Calculated properties

When LiAu3 in Pm-3m is calculated with DFT (PBEsol), the longitudinal wave velocity of the polycrystalline aggregate is 3.360 km/s, the S-wave velocity of the polycrystalline material is 1.502 km/s and the Debye characteristic temperature from elastic data is 201.1 K.
We ran rSCAN on Ge4SSeTe2 in No. 6 and found that its conduction-band effective mass is 0.25 m_e.
We ran GLLB-SC on PbTiCl6 in No. 146 and found that its calculated VBM–CBM gap is 3.3 eV.
When GePbCSn in No. 156 is calculated with PET-OMat-S (machine-learned potential), the formation energy per atom is 0.7 eV atom⁻¹.
When MgCdHF3 in No. 63 (at a pressure of 3 GPa) is calculated with PET-OMat-S (machine-learned potential), the average volume per atom is 13 Å³ per atom.
We ran DFT (r2SCAN) on NiAs-type MoN in No. 194 (biaxial ε∥ = +2.25%, (0001) plane) and found that its electronic density of states near the Fermi level (within about 0.2 eV) is 0.446 states/eV per atom and its mean carrier speed at the Fermi energy is 7.041 10⁵ m/s.
We ran DFT (PBEsol) on CrFe2 in Fmmm (remark: not the ground state) and found that its electronic density of states near the Fermi level (within about 0.2 eV) is 1.005 states/eV per atom, its mean carrier speed at the Fermi energy is 3.369 10⁵ m/s, its spin polarisation in the vicinity of the Fermi level is 28.00 % and its maximum local spin moment is 2.068 μB.
When Si8Ge3C3Sn2 in P3m1 (+2% uniaxial strain along [0001]) is calculated with DFT (PBE), the electronic density of states near the Fermi level (within about 0.4 eV) is 0.236 states/eV per atom, the elastic strain energy is 3.818 meV per atom and the σ (uniaxial, tension positive) is 2.936 GPa.
Measurements on unstrained Te (P3121) find a band gap of 0.34 eV (crystalline Te). We ran DFT (PBEsol) on trigonal Te in P3121 (-0.75% biaxial strain in the (10-10) plane) and found that its calculated VBM–CBM gap is 0.2 eV.
We ran DFT (PBEsol) on In3GaP4 in No. 160 and found that its lowest Γ-point phonon frequency excluding acoustic modes (imaginary reported as negative) is 44.48 cm⁻¹.
When MnFeNi6 in No. 123 (biaxial ε∥ = +2%, (001) plane) is calculated with LAK, the electronic density of states near the Fermi level (within about 0.2 eV) is 0.360 states/eV per atom, the spin polarisation in the vicinity of the Fermi level is -16.87 % and the maximum local spin moment is 3.732 μB.
As measured, CdS (F-43m) has a highest zone-centre phonon of 246 cm⁻¹ (film, 4.1 nm, 100 K, in situ resonant Raman). We ran DFT (PBEsol) on rock-salt CdS in No. 225 (biaxial ε∥ = +3%, (001) plane) (remark: without LO-TO splitting) and found that its highest phonon wavenumber at q = 0 (without LO–TO splitting) is 192 cm⁻¹.
We ran PBE+D3(BJ) on Hf5S8Se2 in No. 164 and found that its hole effective mass (harmonic mean over directions) is 0.313 m_e.
We ran DFT (LDA) on B4P3N in No. 215 and found that its conduction-band effective mass is 0.43 m_e.
When Hf3Zr3N4O6 in No. 8 (under +1.5% shear between [001] and [100]) is calculated with DFT (r2SCAN), the conduction-band effective mass is 1.17 m_e.
When Co6TaGeSi in No. 174 (ferromagnetic configuration) is calculated with revTPSS, the electronic density of states near the Fermi level (within about 0.2 eV) is 1.047 states/eV per atom, the spin polarisation in the vicinity of the Fermi level is -42.10 % and the maximum local spin moment is 0.725 μB.